[r2SCAN+U] PaNi14Y16TlO56 (space group C2/m, #12): magnetic moment per atom = 0.00 μ_B/atom
[r²SCAN] W3Sr4S7 (space group Fm-3m, #225): mean atomic volume = 24.0 Å³/atom
[r2SCAN+U] Ni9O14 (space group P-1, #2): site magnetic moment (max.) = 1.56 Bohr magnetons, magnetic polarization J = 0.44 T, ferromagnetic stabilization energy relative to the lowest competing magnetic order = 3 meV per magnetic atom
[r²SCAN] Si12O23 (space group P2, #3): mean atomic volume = 12.8 Å³/atom
[the study of doping limits (r2SCAN, against HSE06's band edges)] SnMg2GeN4 (space group Pc, #7): E_F − E_V at the p-type doping limit = 1.18 eV, n-type doping limit below the conduction band minimum = 0.16 eV
[r²SCAN] TlFeCo2 (space group Cmcm, #63): enthalpy of formation = 0.31 eV/atom
[r2SCAN+rVV10] β-TeO3: magnetic moment per atom = 0.00 μ_B/atom
[r²SCAN] PtZn2O4 (space group Cmm2, #35), (201)-oriented surface: γ_surf = 1.30 J/m2
[r²SCAN] Ni4CuCa3Sr3O15 (space group P1, #1): bulk elastic modulus = 97 GPa
[HSE06 with spin-orbit coupling where it matters, over all directions] AuLaO2 (space group R-3m, #166): effective mass of electrons = 0.43 m0
[r²SCAN] W3VNi4O16 (space group P2, #3): mean atomic volume = 10.3 Å³/atom
[r²SCAN] Ac2Si2S7 (space group P-1): bulk elastic modulus = 53 GPa
[r2SCAN+rVV10] Cs2CuAu2 (space group Cmce), (010) surface: workfunction = 1.81 eV
[r²SCAN] BaSr2IF5 (space group P4/nmm): magnetic moment per atom = 0.00 μ_B/atom
[r2SCAN+U+rVV10] KMnO4 (space group Pnma): mean atomic volume = 15.0 Å³/atom [expt.: volume = 16.20 Å³/atom (diffraction)]
[r2SCAN+rVV10] SnYF7 (space group P21, #4): magnetic moment per atom = 0.00 μ_B/atom
[r2SCAN+rVV10] NaCl-type MgSe: magnetic moment per atom = 0.00 μ_B/atom
[r2SCAN+rVV10] Pb3BiTe4 (space group Pm-3m): mean atomic volume = 34.1 Å³/atom
[r²SCAN] CoSi4 (space group I4/mmm): magnetic moment per atom = 0.00 μ_B/atom
[r²SCAN] Al3CoO6 (space group R-3, #148), (10-11)-oriented surface, NSP calculation: γ_surf = 2.51 J/m2
[r²SCAN] Ni3In (space group P63/mmc): bulk elastic modulus = 167 GPa
[r²SCAN] Ca3Cu2Al2O5S2 (space group I4/mmm): enthalpy of formation = -2.52 eV/atom
[PBEsol] GaCu3Ca (space group I4mm, #107): magnetic moment per atom = 0.00 μ_B/atom
[r²SCAN] α-MoGe2: mean atomic volume = 15.7 Å³/atom [expt.: volume = 15.65 Å³/atom (diffraction)]
[r2SCAN+rVV10] defect chalcopyrite Ga2CoS4: shear modulus = 32 GPa, tensile modulus = 80 GPa
[HSE06] Al2ZnGeN4 (space group Pmn21, #31): theoretical electronic band gap = 4.44 eV
[r2SCAN+rVV10] Ta5S (space group P4/nmm, #129): crystallographic density D_x = 14.87 g cm⁻³, energy above the lowest-energy combination of other phases = 28 meV/atom, cohesive energy = 7.82 eV/atom, Fermi-level density of states = 0.69 per eV per atom
[r²SCAN] In3N (space group Pm-3m, #221): mean atomic volume = 26.5 Å³/atom
[r2SCAN+rVV10] Ti3Na2Te2 (space group I4/mmm, #139): site magnetic moment (max.) = 0.74 Bohr magnetons, magnetic polarization J = 0.00 T, abs(P(E_F)) = 0.00 %, ferromagnetic stabilization energy relative to the lowest competing magnetic order = -9 meV per magnetic atom
[r²SCAN] BiLuO4 (space group P2/c, #13), (110)-oriented surface: γ_surf = 1.06 J/m2
[r²SCAN] Pt11Ge6 (space group P-4m2, #115), neutral missing platinum atom (V_Pt), Pt-rich conditions: energy of formation = 1.02 eV
[r2SCAN+U] MnO2 (space group Pnnm, #58): enthalpy of formation = -1.81 eV/atom [expt.: MnO2 (phase not stated): formation enthalpy = -123 kcal/mol, or -1.78 eV/atom (298 K)]